Calculated properties

PET-OMat-S (machine-learned potential) run on ordered AlSe0.25S0.75 in Pm, #6 finished: bulk modulus = 31 GPa
SevenNet-l3i5 (machine-learned potential) run on Ba2 O6 Sn1 Zr1 in P4/mmm, #123, fixed Pb2ZrSnO6 cell finished: bulk modulus = 173 GPa
PBE run on CsBr in Pm-3m, on the lattice of CsCl finished: bulk modulus = 32 GPa; vs measured: unstrained CsBr (Pm-3m): bulk modulus = 16.7 GPa
SevenNet-0 (machine-learned potential) run on CdPd6Au in P4/mmm finished: bulk modulus = 144 GPa
MACE-MPA-0 (machine-learned potential) run on ordered Hf0.5Ti0.5N in P3m1, #156 finished: bulk modulus = 264 GPa
PET-OMAD-S (machine-learned potential) run on Ga1 S3 Y1 in R3c, #161, pressure: 0.5 GPa finished: bulk modulus = 67 GPa
rev-vdW-DF2 run on ordered GeTe0.5Se0.5 in P4/mmm, #123 finished: bulk modulus = 54 GPa; vs measured: GeTe0.5Se0.5 (alloy, R3m): bulk modulus = 43 GPa (synchrotron powder XRD in a diamond anvil cell)
PET-OMat-S (machine-learned potential) run on In2NSe in R-3m finished: bulk modulus = 87 GPa
SevenNet-0 (machine-learned potential) run on yttrium indium oxide in R32, #155 finished: bulk modulus = 143 GPa
SevenNet-l3i5 (machine-learned potential) run on Al1 B2 Hf2 in Cmmm, #65 finished: bulk modulus = 190 GPa
PET-MAD-S 1.6 (machine-learned potential) run on In3Te4 in Fd-3m finished: bulk modulus = 40 GPa
CHGNet 0.3.0 (machine-learned potential) run on alumina in R-3, #148 finished: bulk modulus = 164 GPa; vs measured: Al2O3 (phase not stated): bulk modulus = 253 GPa